Calculated properties

At the PBE0@PBE level, Zn2Ga3AlO8 (zinc gallium aluminum oxide) (R-3m) (+1.5% (0001) biaxial strain, out-of-plane dimension fixed) shows a calculated band gap of 5.16 eV.

According to BLYP, SrBi2O6 (strontium bismuth oxide) (P-31m) has a calculated band gap of 0.56 eV. Experiment gives it an optical gap of 2.0 eV (diffuse reflectance).

At the revPBE+D3(BJ) level, GeMgO4Zn (I2_12_12_1) (+2.4% uniaxial deformation along [010]) shows a calculated band gap of 2.64 eV.

At the r2SCAN+rVV10 level, Sc3BPb (Pm-3m) shows a calculated band gap of 0.00 eV.

According to GW (G0W0@PBE), BiTeCl (P63mc) (-0.75% uniaxial strain along [0001]) has a calculated band gap of 1.78 eV. Experimentally, BiTeCl (P63mc) has a band gap of 0.77 eV (an absorption edge that doping may raise slightly, at 5 K, by infrared transmission, on thin flakes).

According to GW (G0W0@PBE), InAlN2 (I-42d) (+3.6% biaxial strain in the (001) plane) has a calculated band gap of 2.05 eV. In experiments on Al0.5In0.5N (alloy, wurtzite, P63mc), the optical gap is 2.56 eV (film, sputtered on sapphire, degenerate n-type 10^20-10^21 cm-3, Burstein-Moss shifted).

At the LAK level, the Ti-Co-Ag-Al compound TiCoAgAl (P4mm) shows a calculated band gap of 0.00 eV.

At the MS2 level, CdZnSSe (Pmm2) (-1.6% uniaxial strain along [001]) shows a calculated band gap of 1.25 eV. As measured, Cd0.5Zn0.5S0.5Se0.5 (wurtzite, P63mc) has a band gap of 2.43 eV (film, 300 K, optical transmission).

At the HSE06@PBE level, InGaAl4N6 (Cm) (+0.8% biaxial strain in the (100) plane) shows a calculated band gap of 3.69 eV.

At the HSE06@PBE level, M'-yttrium tantalate (P2/c) (+2% uniaxial deformation along [010]) shows a calculated band gap of 6.01 eV. In the lab, YTaO4 (P2/c) shows an optical gap of 5.1 eV (at an unstated temperature, from absorption and luminescence, on a powder).

According to rev-vdW-DF2, PtSeTe (P3m1) (-3.6% (10-10) biaxial strain, out-of-plane dimension fixed) has a calculated band gap of 0.00 eV.

According to DFT-PBE, AuC2O6Ru (R-3) has a calculated band gap of 0.00 eV.

According to DFT-r2SCAN, marcasite-type ruthenium diantimonide has a calculated band gap of 0.15 eV. In experiments on RuSb2 (Pnnm), the band gap is 0.29 eV (marcasite, single crystal, electrical resistivity).

According to PBEsol0, FeMg3O8Si2 (Pmc2_1) (+2% isotropic strain within the (001) plane) has a calculated band gap of 4.21 eV.

At the DFT-PBE level, β-tin silicon (uniaxially strained by +4.5% along [110], zero transverse strain) shows a calculated band gap of 0.00 eV. Measurements on unstrained Si (crystalline, Fd-3m) find a band gap of 1.1 eV.

According to DFT-HSE06, AlAuO12Sb4 (P2/m) has a calculated band gap of 0.00 eV.

According to HSE06@PBE, Cd2O8SSe (Pm) (+2% (001) biaxial strain, out-of-plane dimension fixed) has a calculated band gap of 3.85 eV.

At the HSEsol level, orthorhombic germanium selenide shows a calculated band gap of 1.13 eV. In the lab, it shows a band gap of 1.08 eV (powder, optical reflectance).

According to optB88-vdW, TiTa2NbO8 (titanium tantalum niobium oxide) (Immm) has a calculated band gap of 0.00 eV.

According to DFT-PBEsol, W5MoN6 (tungsten molybdenum nitride) (P3m1) (sheared by +2.25% between the [0001] and [1-100] axes) has a calculated band gap of 0.00 eV.

At the DFT (LDA) level, AsB2N (P3m1) (remark: doubtful: so small a gap may close between the k-points) shows a calculated band gap of 0.02 eV.

At the HSE06@PBE level, Rb4Si2GeCS2 (Cm) (+2.4% uniaxial strain along [100]) shows a calculated band gap of 1.60 eV.

At the revTPSS level, a sheet of WMoO6 (-0.75% biaxial strain in its plane) shows a calculated band gap of 1.13 eV.

At the DFT-PBEsol level, Pb2TiSnO6 (Pmm2) (+5.4% shear strain between [010] and [001]) shows a calculated band gap of 2.16 eV.